1. Y$_6$Ge$_3$SeS$_2$ (space group C2/m): DFT (PBEsol) longitudinal acoustic velocity (polycrystalline average) 5.005 km/s, transverse sound velocity v$_t$ of the polycrystalline aggregate 2.842 km/s, θ$_D$ from the mean sound velocity 330.6 K
2. rutile TiO$_2$: HISS volume per atom 10.2 Å^3/atom; vs experiment: volume = 10.41 Å³/atom (diffraction)
3. CsNbO$_3$ (space group R3m): TASK average electron effective mass 1.67 m₀
4. AlIn$_3$ (space group P6$_3$/mmc): DFT (r2SCAN) volume per atom 24.1 Å^3/atom
5. Sc2InN3 (space group Immm), +2% uniaxial strain along [100]: GLLB-SC calculated band gap E$_g$ 2.79 eV
6. PdIn$_2$ (space group I4/mcm): mBEEF (remark: doubtful) mean density of states in a window of roughly ±0.2 eV centred on E$_F$ 0.342 states/eV per atom
7. Hf$_2$CSb (space group R-3m): MS1 volume per atom 17.3 Å^3/atom
8. GaAl$_4$N$_5$ (space group Immm), +1.5% uniaxial strain along [010]: DFT (r2SCAN) cell parameter a 2.869 Å, lattice parameter b 4.136 Å, lattice parameter c 14.36 Å, ρ 4.829 g/cc, avg. NN distance r$_{NN}$ 2.017 Å, shortest center-to-vertex distance in the Ga coordination polyhedron 2.068 Å
9. CdCuZn2 (space group P4/mmm), on the lattice of AgCuZn2: AM05 mean density of states in a window of roughly ±0.2 eV centred on E$_F$ 0.167 states/eV per atom
10. LaInSe$_2$ (space group R-3m): DFT (PBEsol) ρ 5.643 g/cc, avg. NN distance r$_{NN}$ 3.057 Å, cell parameter a 4.310 Å, lattice parameter c 22.59 Å, mean distance d$_{avg}$ of the 6 nearest atoms from the La site 2.988 Å
11. Mo3Pb (space group Pm-3n): DFT (LDA) mean density of states in a window of roughly ±0.2 eV centred on E$_F$ 0.634 states/eV per atom
12. V$_6$CN$_2$ (space group P-31m): hybrid DFT (HSE06) volume per atom 10.2 Å^3/atom
13. rock-salt TiN (space group Fm-3m): MS-PBEl volume per atom 9.6 Å^3/atom; vs experiment: volume = 9.51 Å³/atom (diffraction)
14. Ti$_4$TaCu$_3$ (space group P4/mmm): DFT (r2SCAN) mean density of states in a window of roughly ±0.2 eV centred on E$_F$ 1.258 states/eV per atom
15. D022 TaNi$_3$ (space group I4/mmm), +1.2% biaxial strain in the (100) plane: DFT (r2SCAN) (remark: without LO-TO splitting) highest-frequency Γ mode without LO–TO splitting 253 1/cm
16. TiAs$_2$O$_6$H$_2$ (space group P-3): SCAN+rVV10 volume per atom 11.7 Å^3/atom
17. Zr$_2$SiSb$_3$ (space group P-4m2): SevenNet-l3i5 (machine-learned potential) frequency of the lowest Γ-point optical mode (negative values denote imaginary frequencies) 50.35 1/cm
18. MoAs (space group P-6m2), on the lattice of MoP: N12 mean density of states in a window of roughly ±0.2 eV centred on E$_F$ 0.373 states/eV per atom, Fermi velocity averaged over the Fermi surface 6.315 10⁵ m/s
19. HPbSeCl (space group C2/m): DD-r²SCANH+SOC calculated lowest direct bandgap 2.820 eV
20. TaVSi2 (space group P2/m): DFT (PBEsol) bulk modulus B 187 GPa
21. CaWO$_4$ (space group I4$_1$/a), -2% uniaxial strain along [001]: DFT (r2SCAN) (remark: without LO-TO splitting) highest-frequency Γ mode without LO–TO splitting 926 1/cm; vs experiment: unstrained CaWO4 (scheelite, I41/a): highest zone-centre phonon = 912 cm⁻¹ (single crystal, Raman, Ag mode)
22. ZrSn$_2$S$_4$Se$_2$ (space group Cm), +1.5% biaxial strain in the (010) plane: r²SCAN+D3(BJ) cell parameter a 13.86 Å, lattice parameter b 3.701 Å, lattice parameter c 9.091 Å, ρ 4.543 g/cc, avg. NN distance r$_{NN}$ 2.585 Å, shortest center-to-vertex distance in the Se coordination polyhedron 2.651 Å
23. Al$_3$AsSb$_2$ (space group I-4m2), -2.4% biaxial strain in the (001) plane: hybrid DFT (HSE06) calculated band gap E$_g$ 1.57 eV
24. CaCo$_2$Si$_2$ (space group I4/mmm), -2.4% biaxial strain in the (001) plane: DFT (LDA) volume per atom 13.8 Å^3/atom
25. Ir$_6$Zn$_3$AlGa$_2$ (space group Immm): DFT (r2SCAN) heat of formation -0.49 eV/atom
26. Cd$_2$HgSTe$_2$ (space group Imm2): DFT (LDA) volume per atom 29.7 Å^3/atom
27. Ba$_2$CoGa (space group R3m), +1% uniaxial strain along [11-20]: DFT (r2SCAN) average strain perpendicular to the loading direction -0.421 %
28. ZrNb$_3$C$_4$ (space group Pm-3m): DFT (PBEsol) resistivity ρ at 300 K 20.3 μΩ-cm
29. TiGe (space group P2$_1$/m): DFT (LDA) volume per atom 15.1 Å^3/atom
30. Rb$_2$ZrCl$_2$I$_4$ (space group C2/m): r²SCAN+D3(BJ)-ATM+SOC (remark: doubtful) hole effective mass m$_h$* harmonically averaged over directions 1.647 m₀
31. CsCuSe (space group Cmcm), -1.2% uniaxial strain along [100]: hybrid DFT (HSE06) calculated band gap E$_g$ 2.78 eV
32. GaPbIO6 (space group P312), -0.5% biaxial strain in the (0001) plane: DFT (r2SCAN) strain energy 0.583 meV atom⁻¹, mean biaxial stress (tension positive) -1.353 GPa